Calculated properties

Crystal; Space group; System; Theory; V/N [Å3/atom]; observed
hexagonal W₂TaN₃; P6̄m2; -; PBEsol; 10; -
CuPt-type GaAs₀.₅Sb₀.₅; -; -; PBE; 27; -
orthorhombic tin monosulfide (SnS); Pnma; uniaxially strained by +1% along [001]; PBEsol; 24; unstrained SnS (Pnma): volume 24.19 Å³/atom (diffraction)
monoclinic ordered Ta₁.₅Nb₀.₅O₅; Pm; uniaxially strained by +0.5% along [001]; PBE; 14; -
RbO4I; F-43m; -; PBE; 26; RbO4I (I41/a): volume 19.04 Å³/atom (diffraction)
rhombohedral MgSeO; R3; -; MACE-MPA-0 (machine-learned potential); 15; -
trigonal Zr₂HfCN₂; P3m1; -; PET-OMAD-S (machine-learned potential); 12; -
AgCu2Ge; Pm; -3% uniaxial strain along [010]; r2SCAN; 14; -
monoclinic ordered MoSe₀.₇₅Te₁.₂₅; Pm; -; PBE+D3(BJ); 23; -
niobium (Nb); -; -; vdW-DF-cx; 18; volume 18.07 Å³/atom (diffraction)
Sn2CuO3; P4/nmm; -; LDA; 16; -
B2 AlIr; Pm3̄m; -; MACE-MPA-0 (machine-learned potential); 14; -
tetragonal Nb₂SiN; P4/mmm; -; PBE; 14; -
orthorhombic Hf₃SnO₈; Amm2; -; LDA; 11; -
bcc nickel; -; -; MEAM (force field); 11; Ni (Fm-3m): volume 10.94 Å³/atom (293 K, diffraction)
tetragonal Cs₂SiCl₂F₄; I4/mmm; -; vdW-DF-C09; 20; -